DFT results

Compound, Symmetry, Functional, Remark, Result, experimental value
Co₂Fe₃, Fmmm, EAM (force field), -, "G_H 63.87 GPa; Young's modulus (Voigt–Reuss–Hill average) 171.5 GPa; Poisson's ratio from the Hill-averaged bulk and shear moduli 0.342; speed of sound (longitudinal, polycrystalline) 5.672 km s⁻¹; transverse elastic wave velocity in the polycrystal 2.778 km s⁻¹; Debye characteristic temperature from elastic data 412.1 K", -
Al₃InMg₂O₈, Cm, MACE-MPA-0 (machine-learned potential), -, "G_H 70.88 GPa; Young's modulus (Voigt–Reuss–Hill average) 186.4 GPa; Poisson's ratio from the Hill-averaged bulk and shear moduli 0.315; speed of sound (longitudinal, polycrystalline) 7.985 km s⁻¹; transverse elastic wave velocity in the polycrystal 4.153 km s⁻¹; Debye characteristic temperature from elastic data 627.0 K", -
Ni₃Pt₂Fe, P4/mmm, PET-OMat-S (machine-learned potential), -, G_H 74.81 GPa; Young's modulus (Voigt–Reuss–Hill average) 199.9 GPa; C11 323.6 GPa; C12 124.8 GPa; C13 174.2 GPa; C33 238.7 GPa, -
RuGe, Pm3̄m, r²SCAN, -, G_H 75.73 GPa; Young's modulus (Voigt–Reuss–Hill average) 204.9 GPa; C11 431.0 GPa; C12 132.0 GPa; C44 46.25 GPa; Poisson's ratio from the Hill-averaged bulk and shear moduli 0.353, -
AlScN₂, P4/mmm, LDA, -, "G_H 187.4 GPa; Young's modulus (Voigt–Reuss–Hill average) 445.6 GPa; ΔH_mix relative to ScN (Fm3̄m) and AlN (Fm3̄m) 189.1 meV per atom; Poisson's ratio from the Hill-averaged bulk and shear moduli 0.189; speed of sound (longitudinal, polycrystalline) 10.68 km s⁻¹; transverse elastic wave velocity in the polycrystal 6.611 km s⁻¹", -
Si₃Ge₂Sn, Imm2, PET-OMAD-S (machine-learned potential), -, "G_H 35.80 GPa; Young's modulus (Voigt–Reuss–Hill average) 91.62 GPa; Poisson's ratio from the Hill-averaged bulk and shear moduli 0.280; Vickers hardness (empirical model) 5.405 GPa; speed of sound (longitudinal, polycrystalline) 5.288 km s⁻¹; transverse elastic wave velocity in the polycrystal 2.924 km s⁻¹", -
NiPt₂Fe, Pmmm, MACE-MPA-0 (machine-learned potential), -, "G_H 87.95 GPa; Young's modulus (Voigt–Reuss–Hill average) 232.1 GPa; Poisson's ratio from the Hill-averaged bulk and shear moduli 0.320; speed of sound (longitudinal, polycrystalline) 4.664 km s⁻¹; transverse elastic wave velocity in the polycrystal 2.402 km s⁻¹; Debye characteristic temperature from elastic data 334.3 K", -
Nb₄C₂PS, P6̄m2, PET-OMAD-S (machine-learned potential), -, G_H 111.2 GPa; Young's modulus (Voigt–Reuss–Hill average) 282.0 GPa; C11 325.4 GPa; C12 117.1 GPa; C13 156.3 GPa; C33 318.7 GPa, -
Na₂Sb₂TeSe₃, Pm, MACE-MPA-0+D3(BJ) (machine-learned potential), -, "G_H 19.93 GPa; Young's modulus (Voigt–Reuss–Hill average) 50.78 GPa; maximum phonon frequency at Γ (simulation cell) 196.7 cm^-1; ΔH_mix relative to NaSbTe₂ (R3̄m) and NaSbSe₂ (R3̄m) 8.365 meV per atom; Poisson's ratio from the Hill-averaged bulk and shear moduli 0.274; speed of sound (longitudinal, polycrystalline) 3.528 km s⁻¹", -
RbKTc2O8, I-4, GGA-PBEsol, -, "G_H 10.16 GPa; Young's modulus (Voigt–Reuss–Hill average) 26.21 GPa; maximum phonon frequency at Γ (simulation cell) 923.3 cm^-1; ΔH_mix relative to KTcO₄ (I41/a) and RbTcO₄ (I41/a) 1.783 meV per atom; Poisson's ratio from the Hill-averaged bulk and shear moduli 0.291; speed of sound (longitudinal, polycrystalline) 3.129 km s⁻¹", -
Si4SnGe3, P-43m, GGA-PBE, -, "G_H 49.37 GPa; Young's modulus (Voigt–Reuss–Hill average) 119.2 GPa; ΔH_mix relative to SiSn (F4̄3m) and SiGe (F4̄3m) 29.21 meV per atom; Poisson's ratio from the Hill-averaged bulk and shear moduli 0.207; Vickers hardness (empirical model) 7.454 GPa; speed of sound (longitudinal, polycrystalline) 5.788 km s⁻¹", -
NaLi₃Sb₂Nb₂O₁₂, R3, GGA-PBE, -, G_H 91.65 GPa; Young's modulus (Voigt–Reuss–Hill average) 221.7 GPa; C11 239.1 GPa; C12 48.96 GPa; C13 81.69 GPa; C33 244.1 GPa, -
In₂AlGaZn₂O₈, C2/m, MACE-MPA-0+D3(BJ) (machine-learned potential), -, "G_H 70.42 GPa; Young's modulus (Voigt–Reuss–Hill average) 184.8 GPa; maximum phonon frequency at Γ (simulation cell) 624.0 cm^-1; ΔH_mix relative to Zn₂GaAl₃O₈ (R3̄m) and Zn₂GaIn₃O₈ (R3̄m) 33.12 meV per atom; Poisson's ratio from the Hill-averaged bulk and shear moduli 0.312; speed of sound (longitudinal, polycrystalline) 6.552 km s⁻¹", -
Ti₂Zr₂HfN₅, Immm, PET-MAD-S 1.6 (machine-learned potential), -, G_H 138.4 GPa; Young's modulus (Voigt–Reuss–Hill average) 344.8 GPa; maximum phonon frequency at Γ (simulation cell) 560.0 cm^-1; ΔH_mix relative to HfZr₄N₅ (Immm) and HfTi₄N₅ (Immm) 37.20 meV per atom, -
GaInAl₄N₆, Cm, PET-MAD-S 1.6 (machine-learned potential), -, G_H 112.3 GPa; Young's modulus (Voigt–Reuss–Hill average) 281.3 GPa; maximum phonon frequency at Γ (simulation cell) 763.2 cm^-1; ΔH_mix relative to Al₅GaN₆ (P31m) and In₅GaN₆ (P31m) 10.79 meV per atom; Poisson's ratio from the Hill-averaged bulk and shear moduli 0.253; Vickers hardness (empirical model) 16.95 GPa, -
Ga₂Sc₃N₅, C2/m, PET-OMAD-S+D3(BJ) (machine-learned potential), -, "G_H 139.6 GPa; Young's modulus (Voigt–Reuss–Hill average) 345.5 GPa; Poisson's ratio from the Hill-averaged bulk and shear moduli 0.237; speed of sound (longitudinal, polycrystalline) 8.532 km s⁻¹; transverse elastic wave velocity in the polycrystal 5.006 km s⁻¹; Debye characteristic temperature from elastic data 760.2 K", -
Mg2SnSiN4, I-4, MACE-MPA-0 (machine-learned potential), -, G_H 73.66 GPa; Young's modulus (Voigt–Reuss–Hill average) 188.0 GPa; C11 195.5 GPa; C12 101.8 GPa; C13 117.2 GPa; C33 196.1 GPa, -
TaScLu₂O₇, Ama2, MACE-MPA-0 (machine-learned potential), -, "G_H 87.14 GPa; Young's modulus (Voigt–Reuss–Hill average) 218.9 GPa; maximum phonon frequency at Γ (simulation cell) 890.2 cm^-1; ΔH_mix relative to Lu₃TaO₇ (C2221) and Sc₃TaO₇ (C2221) -9.362 meV per atom; Poisson's ratio from the Hill-averaged bulk and shear moduli 0.256; speed of sound (longitudinal, polycrystalline) 5.645 km s⁻¹", -
Ta2VC3, Immm, SevenNet-0 (machine-learned potential), -, G_H 107.7 GPa; Young's modulus (Voigt–Reuss–Hill average) 291.4 GPa, -
Al₂CuCo, Pmc2₁, SevenNet-0 (machine-learned potential), -, G_H 37.79 GPa; Young's modulus (Voigt–Reuss–Hill average) 103.3 GPa, -
AgCu₃Ni₂, Amm2, MACE-MPA-0 (machine-learned potential), -, "G_H 54.77 GPa; Young's modulus (Voigt–Reuss–Hill average) 145.1 GPa; maximum phonon frequency at Γ (simulation cell) 232.1 cm^-1; ΔH_mix relative to NiCu₂ (I4/mmm) and NiAg₂ (I4/mmm) 41.27 meV per atom; Poisson's ratio from the Hill-averaged bulk and shear moduli 0.325; speed of sound (longitudinal, polycrystalline) 4.807 km s⁻¹", -
zinc-blende GaP, F-43m, PET-MAD-S 1.6 (machine-learned potential), -, G_H 49.69 GPa; Young's modulus (Voigt–Reuss–Hill average) 123.0 GPa; C11 123.2 GPa; C12 55.53 GPa; C44 64.31 GPa; Poisson's ratio from the Hill-averaged bulk and shear moduli 0.237, "shear modulus 55.3 GPa (isotropic average of measured elastic constants), Young's modulus 140 GPa, C11 141.2 GPa (cubic ZnS structure), C12 62.03 GPa, C44 70.47 GPa (zincblende, single crystal, 300 K, n-type, 1-8e16 cm-3), Poisson's ratio 0.31 (single crystal)"
Ga₅InP₃SbAs₂, Pm, PET-OMat-S (machine-learned potential), -, G_H 37.06 GPa; Young's modulus (Voigt–Reuss–Hill average) 92.09 GPa; maximum phonon frequency at Γ (simulation cell) 345.6 cm^-1; ΔH_mix relative to InGa₅P₃As₃ (Pm) and InGa₅P₃Sb₃ (Pm) 6.895 meV per atom, -
Ga₄PSb₃, Amm2, GGA-PBEsol, doubtful, "G_H 31.75 GPa; Young's modulus (Voigt–Reuss–Hill average) 80.31 GPa; Poisson's ratio from the Hill-averaged bulk and shear moduli 0.265; Vickers hardness (empirical model) 4.794 GPa; speed of sound (longitudinal, polycrystalline) 4.316 km s⁻¹; transverse elastic wave velocity in the polycrystal 2.441 km s⁻¹", -